crystal & space group & case & method & remark & result & expt. \\
\hline
orthorhombic W2MoN3 & #38 & - & optB86b-vdW & - & N(E) within ~0.4 eV of EF 0.535 states/eV per atom & - \\
trigonal CaMg2Sb2 & #164 & +0.75% biaxial strain in the (0001) plane & DFT (PBEsol) & without LO-TO splitting & highest optical phonon frequency at Γ 242 1/cm & - \\
hexagonal BN & - & +1% uniaxial strain along [11-20] & GW (G₀W₀@PBE) & - & theoretical smallest valence-to-conduction band gap at the same k-point 5.099 eV & BN (hexagonal (layered), P63/mmc): smallest direct gap = 6.42 eV (film, 300 K, photocurrent excitation spectroscopy) \\
rutile MnF2 & #136 & - & PW91 & not the ground state & lowest optical phonon frequency at Γ (imaginary shown as negative) -55.04 1/cm & - \\
rhombohedral Ba2HgAl2O6 & #166 & - & DFT (PBEsol) & doubtful & direction-averaged hole mass mh (harmonic mean) 1.297 m_e & - \\
ZrMo3C2N2 & P-3m1 & +1% biaxial strain in the (11-20) plane & r2SCAN meta-GGA & - & a-axis lattice constant 2.974 Å; length of lattice vector c 11.69 Å; calculated density 8.066 g/cm3; average nearest-neighbor distance 2.194 Å; shortest C–neighbor distance in the first coordination shell 2.151 Å; longest C–X distance (X = first-shell neighbor) 2.398 Å & - \\
monoclinic HgZn7SeTe7 & #6 & -1% uniaxial strain along [001] & HSE06@PBE & - & theoretical smallest valence-to-conduction band gap at the same k-point 1.353 eV & - \\
ScPb2TaO6 & Pmm2 & Pmm2 order with 67% unlike pairs & HSE06 hybrid DFT & - & theoretical energy gap 3.65 eV & - \\
CsCl-type MgRh & #221 & - & revTPSS & - & heat of formation -0.36 eV/atom & - \\
tetragonal InHF2 & #123 & +3% biaxial strain in the (001) plane, other dimensions held & DFT (PBE) & - & static dielectric constant κ 11.5 & - \\
cubic NaMg4Sc & #216 & +1.2% uniaxial strain along [111] & SevenNet-0 (machine-learned potential) & - & strain-induced change in total energy 0.416 meV per atom; uniaxial stress σ (positive in tension) 0.432 GPa & - \\
hexagonal CsInO2 & #194 & - & DFT-LDA & - & atomic volume 16.1 Å³/atom & - \\
h-TiAl2 & - & -1% uniaxial strain along [010] & DFT-LDA & - & N(E) within ~0.2 eV of EF 0.433 states/eV per atom; strain-induced change in total energy 1.006 meV per atom; uniaxial stress σ (positive in tension) -1.962 GPa & - \\
tetragonal ReMoO6 & #99 & +3% uniaxial strain along [100] & DFT (PBEsol) & - & N(E) within ~0.2 eV of EF 0.165 states/eV per atom; uniaxial stress σ (positive in tension) 6.513 GPa & - \\
tetragonal Ba2ZrNbO6 & #123 & -1% uniaxial strain along [100] & MACE-MPA-0 (machine-learned potential) & - & strain-induced change in total energy 1.170 meV per atom; uniaxial stress σ (positive in tension) -2.556 GPa & - \\
CsCl-type CsAu & - & -1% uniaxial strain along [110] & DFT (PBE) & - & theoretical smallest valence-to-conduction band gap at the same k-point 1.752 eV & - \\
wurtzite SiC & - & -1.5% biaxial strain in the (0001) plane & r2SCAN meta-GGA & - & theoretical energy gap 2.47 eV & unstrained SiC (2H, P63mc): band gap = 3.2 eV \\
orthorhombic In6AlGaS8 & #38 & - & DFT (PBE) & - & atomic volume 27.3 Å³/atom & - \\
tetragonal Hg2MgSeTe2 & #119 & - & SevenNet-l3i5 (machine-learned potential) & without LO-TO splitting & highest optical phonon frequency at Γ 241 1/cm & - \\
zinc-blende SnGe & - & - & GFN1-xTB (tight binding) & - & atomic volume 28.3 Å³/atom & - \\
CdCl2-type CoCl2 & - & -0.8% uniaxial strain along [11-20] & LDA+U & - & net spin moment 1.00 μ_B/atom & - \\
GeO & - & two-dimensional structure, on the lattice of NiO & HSE06 hybrid DFT & - & ionisation energy 5.94 eV & - \\
orthorhombic ZrTiS4 & #65 & - & DFT (PBE) & doubtful: the gap is so narrow that the bands may be crossed or inverted & theoretical smallest valence-to-conduction band gap at the same k-point 0.106 eV & - \\
stannite Cu2CdSnSe4 & #121 & +1% biaxial strain in the (001) plane & r2SCAN meta-GGA & - & strain-induced change in total energy 0.853 meV per atom; average in-plane stress (tensile positive) 0.610 GPa & - \\
D03-ordered Fe3Al & - & - & DFT (PBE) & - & atomic volume 11.8 Å³/atom & - \\
tetragonal In2AlNSb2 & #119 & - & PET-MAD-S 1.6 (machine-learned potential) & - & lowest optical phonon frequency at Γ (imaginary shown as negative) 45.45 1/cm & - \\
hexagonal HfRuN2 & #187 & - & PET-OMat-S (machine-learned potential) & - & lowest optical phonon frequency at Γ (imaginary shown as negative) -394.7 1/cm & - \\
Ge2SbAlS5 & - & two-dimensional structure & RPBE & - & theoretical energy gap 0.64 eV & - \\
monoclinic Ti3CN2 & #12 & Immm order & r2SCAN meta-GGA & - & calculated density 5.225 g/cm3; average nearest-neighbor distance 2.125 Å & - \\
orthorhombic W2RuFe3 & #40 & -1% biaxial strain in the (010) plane & DFT (PBEsol) & - & net spin moment 0.38 μ_B/atom & - \\
hexagonal YNb3C3 & #187 & +3% biaxial strain in the (0001) plane & WC & - & theoretical energy gap 0.00 eV & - \\
orthorhombic Al3PAs2 & #36 & +1.5% uniaxial strain along [010] & DFT (PBEsol) & - & direction-averaged hole mass mh (harmonic mean) 0.336 m_e; strain-induced change in total energy 1.700 meV per atom; uniaxial stress σ (positive in tension) 1.659 GPa & - \\